Simulation summary

Fe$_{4}$CoPt$_{3}$ (space group P4/mmm) by r²SCAN -> bulk elastic modulus 206 GPa
LiCl (space group P6$_{3}$/mmc) by r²SCAN -> bulk elastic modulus 35 GPa [lab value: LiCl (NaCl type, Fm-3m): bulk modulus 31.5 GPa (mean cation polyhedral modulus, equals crystal's by symmetry)]
Ti$_{2}$CrMn$_{2}$C$_{2}$ (space group I4/mmm) by PBEsol -> bulk elastic modulus 197 GPa
Sb$_{2}$B$_{3}$N$_{3}$Te$_{3}$ (space group P321) by r²SCAN -> bulk elastic modulus 45 GPa
MoGa$_{2}$As$_{4}$ (space group P$\bar{6}$m2) by LDA -> bulk elastic modulus 92 GPa
Ba$_{3}$Sn$_{2}$ (space group P4$_{3}$2$_{1}$2) by r²SCAN -> bulk elastic modulus 28 GPa
Fe2PdSb6 (space group P21) by r2SCAN+rVV10 -> bulk elastic modulus 93 GPa
MgWN$_{2}$ (space group R3m) by r²SCAN -> bulk elastic modulus 277 GPa
Ti3OsIr (space group I4mm) by PBEsol -> bulk elastic modulus 220 GPa
HgReCl6 (space group P3112) by r2SCAN+rVV10 -> bulk elastic modulus 16 GPa
ZrCo$_{4}$Rh$_{5}$ (space group P4/m) by r²SCAN -> bulk elastic modulus 210 GPa
TaO$_{2}$ (space group Immm) by r2SCAN+rVV10 -> bulk elastic modulus 173 GPa
YPtAl (space group P$\bar{6}$m2) by r²SCAN -> bulk elastic modulus 104 GPa
Tl$_{2}$TeO$_{6}$ (space group P321) by r2SCAN+rVV10 -> bulk elastic modulus 139 GPa
SrPbSb$_{2}$O$_{8}$ (space group P$\bar{1}$) by r²SCAN -> bulk elastic modulus 147 GPa
L21 Cu$_{2}$MnAl by r²SCAN -> bulk elastic modulus 131 GPa [lab value: bulk modulus 109.9 GPa (300 K, from the elastic constants measured by Michelutti et al.)]